First-principles data

Calculations on C10H10F6ClN2P (space group C2/m) with HSE06+D3 (remark: doubtful: the cell may not be fully relaxed) yield a calculated band gap Eg of 5.49 eV. With PBEsol, we obtain for Au2InSn (space group Pmmn) (initially P21/m) a calculated density of 11.80 g/cm3, a mean nearest-neighbour distance of 2.805 Å, a cell length a of 4.244 Å, a length of lattice vector b of 5.596 Å, a cell length c of 7.432 Å and a shortest Au nearest-neighbor distance of 2.783 Å. Calculations on LiLuS2 (space group R-3m) (under biaxial strain of -3% in the (0001) plane) with PET-OMat-S (machine-learned potential) yield a V/N of 18.6 A^3/atom. With HSE06, we obtain for GaAlBSb3 (space group Cc) (P1 order with 71% unlike pairs) a ΔE vs. Cm order of -19.58 meV atom⁻¹ and a direction-averaged hole mass mh (harmonic mean) of 0.193 m0. With PBEsol, we obtain for Mo15Sn2Se19 (space group R-3c) (under biaxial strain of -3% in the (0001) plane) a ΔE vs. the undeformed cell of 8.507 meV atom⁻¹ and a mean in-plane stress σ∥ (positive = tensile) of -2.169 GPa. Calculations on rhombohedral sulfur (space group R-3) (pressure: 2 GPa) with rev-vdW-DF2 yield a V/N of 20.4 A^3/atom. In experiments on S (R-3) at ambient pressure, the volume is 24.10 Å³/atom (diffraction). Calculations on KClF6 (space group R-3m) (under biaxial strain of +1.6% in the (11-20) plane, other dimensions fixed) with BLYP+D3 yield a calculated minimum vertical band gap of 2.788 eV. Calculations on PtO2 (space group Pa-3) with r2SCAN (remark: doubtful: two programs disagree under PBEsol) yield a k (589 nm) of 0.731 and a k (193 nm) of 2.260. With GW (G0W0 from r2SCAN), we obtain for SiGe (space group P-6m2) (+1.5% biaxial strain in the (10-10) plane) a calculated minimum vertical band gap of 1.351 eV. Calculations on Sn2CdO2I2 (space group C2/m) with vdW-DF-cx yield a bulk modulus of 36 GPa. With B3PW91, we obtain for Ba4NiSbO8 (space group Cmmm) a maximum spin magnetic moment on a single atom of 1.033 μB. With PET-OMat-S (machine-learned potential), we obtain for CoAgBi6 (space group R-3) a bulk modulus of 52 GPa. Calculations on iron diboride (space group Pmmn) with RPA@PBEsol (remark: doubtful: it includes the strain energy of another functional's geometry) yield an enthalpy of formation of -0.17 eV per atom. With PBEsol, we obtain for Mn3Pt5 (space group P2/m) (under biaxial strain of +1% in the (001) plane) a maximum distance from Mn to its first-shell neighbors of 2.785 Å and a strain perpendicular to the (001) plane of -0.702 %. With r2SCAN, we obtain for lanthanum copper oxysulfide (space group P4/nmm) (using the LaCuOSe cell parameters) an average electron effective mass of 0.48 m0. With MS1, we obtain for Ni3Sb (space group P6_3/mmc) (pressure: 10 GPa) a V/N of 11.8 A^3/atom. When Ni3Sb (Pmmn) at ambient pressure is measured, the volume is 13.02 Å³/atom (diffraction). Calculations on BeCdPb2As4 (space group I-4) (uniaxial [110] strain of -2.4%) with PET-OMAD-S (machine-learned potential) yield a V/N of 25.7 A^3/atom. Calculations on Rb2MgGeS4 (space group I-42m) with PBEsol yield a θD from the mean sound velocity of 235.1 K. With r2SCAN, we obtain for MgHg3S2Se2 (space group R3m) (under biaxial strain of +2% in the (0001) plane) a reflectivity R(λ = 589 nm) of 25.03 %, a refractive index at 589 nm of 2.847, a k (589 nm) of 0.625, a refractive index at 193 nm of 2.225 and a k (193 nm) of 1.516. With SG4, we obtain for Li2BeSnSe4 (space group I-4) (pressure: 0.5 GPa) an average electron effective mass of 0.29 m0. With PBEsol, we obtain for Rh6CoPt (space group Cmmm) an average DOS within approximately ±0.2 eV of the Fermi level of 1.364 states/eV per atom, a spin polarization near the Fermi level of -3.25 %, a polycrystalline shear modulus in the Voigt-Reuss-Hill approximation of 153.9 GPa, a VRH Young's modulus of 390.3 GPa, a maximum spin magnetic moment on a single atom of 1.816 μB and a Poisson's ratio (Voigt–Reuss–Hill average) of 0.268. Calculations on InPtAu6 (space group I4/mmm) with r2SCAN+rVV10 yield an average DOS within approximately ±0.2 eV of the Fermi level of 0.285 states/eV per atom. With EAM (force field), we obtain for ZrPt5Ag2 (space group I4/mmm) a bulk modulus of 158 GPa. Calculations on ZnGa2GeO6 (space group P-3m1) with rev-vdW-DF2 yield a V/N of 11.3 A^3/atom. With rVV10, we obtain for tellurobismuthite (bismuth telluride) (remark: doubtful: the gap is so narrow that the bands may be inverted) an average electron effective mass of 0.08 m0. In the lab, Bi2Te3 (R-3m) shows an electron mass of 0.58 m_e (tetradymite, density-of-states). With PBEsol+DMFT, we obtain for FeSbO4 (space group C2) a largest screened d-shell local moment in the paramagnetic phase of 4.631 μB and a largest instantaneous d-shell magnetic moment of 4.667 μB. With r2SCAN, we obtain for 1T-palladium diselenide (space group P-3m1) (uniaxial [0001] strain of -1.2%) an average transverse strain of 0.209 %. With PBEsol, we obtain for Ni9ZnSn2 (space group P4/mmm) an enthalpy of formation of -0.18 eV per atom. With r2SCAN, we obtain for Al6Te2S (space group C2/m) (using the Sc6Te2S cell parameters) a calculated band gap Eg of 0.00 eV. Calculations on LiKPb2Cl6 (space group R3) (using the LiAgPb2Cl6 cell parameters) with MS1 yield a calculated band gap Eg of 3.81 eV. With PBEsol, we obtain for Cr2Co3Sn2 (space group R3m) (under biaxial strain of +2% in the (0001) plane, other dimensions fixed) a net magnetic moment μ of 0.73 μ_B/atom. With PBEsol, we obtain for InAlPAs (space group P3m1) an enthalpy of formation of -0.31 eV per atom.